| Compound | Space group | System | Method | Remark | Calculated band gap Eg [eV] | lab value |
|---|---|---|---|---|---|---|
| WMoTe₄ | Pmmn | - | HSE06@PBE | doubtful: the k-points may have missed a band edge, or a crossing of bands | 1.2 | - |
| NiNb₂O₆ (nickel niobate) | P4₂/mnm | - | HSE06 hybrid DFT | - | 3.5 | NiNb2O6 (columbite-type orthorhombic, Pbcn): band gap = 2.2 eV |
| MgCo₃Ni₃Sn₆ | Cmm2 | under biaxial strain of +0.8% in the (001) plane | DFT (PBE) | - | 0.0 | - |
| GaBCO | P3m1 | under 10 GPa | r2SCAN meta-GGA | - | 0.3 | - |
| KInClBr | P4mm | under biaxial strain of +2% in the (100) plane | HSE06 hybrid DFT | - | 3.4 | - |
| Ti2TaAg3 | P4/mmm | - | DFT (PBE) | - | 0.0 | - |
| bcc potassium | - | under 4 GPa | r2SCAN meta-GGA | - | 0.0 | K (bcc, Im-3m) at ambient pressure: band gap = 0 eV (a metal, no gap) |
| PtNiSi | F-43m | - | DFT-LDA | - | 0.0 | PtNiSi (P-62m): band gap = 0 eV (metallic, no gap) |
| PbZnSeTe | R3m | - | DFT (PBEsol) | - | 0.9 | - |
| GaAl3N4 | Pm | +2.4% shear strain between [100] and [010] | DFT (PBEsol) | - | 3.4 | GaAl3N4 (alloy, P63mc): band gap = 5.2 eV (film, doped, 295 K, photoluminescence) |
| Si₂N₂O (disilicon dinitride oxide) | Cmc2₁ | - | PBE0@PBE | - | 7.4 | - |
| Sb₂Se₃ (antimony triselenide) | Pnma | +1.5% biaxial strain in (100), no Poisson relaxation | PBEsol+D3 | - | 0.8 | unstrained Sb2Se3 (orthorhombic, Pnma): band gap = 1.2 eV (0 K, approximate) |